Simulation summary

HSE predicts that Al2VO5 [Cmcm] has a volume of 10.0 Å³ per atom. r²SCAN gives Y2FeCo2 intermetallic [Cmce] a volume of 18.1 Å³ per atom. HSE predicts that La2Te2S [Pnma] has a volume of 30.8 Å³ per atom. r2SCAN+rVV10 gives Ca2ZrO4 [Pbam] a volume of 13.1 Å³ per atom. r²SCAN predicts that SrIn2P2 (strontium indium phosphide) [P6_3/mmc] has a volume of 26.4 Å³ per atom. When it is measured, the volume is 25.86 Å³/atom (90 K, diffraction). r²SCAN predicts that MnTi3Se6 (manganese titanium selenide) [R-3] has a volume of 21.1 Å³ per atom. r²SCAN gives La3Co2Ga3 intermetallic [C2/m] a volume of 21.9 Å³ per atom. r²SCAN predicts that VMn2NiP2 (vanadium manganese nickel phosphide) [Pmc2_1] has a volume of 12.2 Å³ per atom. r²SCAN gives LiGe3SbTe5 [Cm] a volume of 28.2 Å³ per atom. r2SCAN+rVV10 gives BaNaBS3 [P2_1/c] a volume of 22.6 Å³ per atom. r²SCAN gives rhombohedral double perovskite OsCrSr2O6 a volume of 11.9 Å³ per atom. r²SCAN gives SbP3O9 [Cc] a volume of 14.9 Å³ per atom.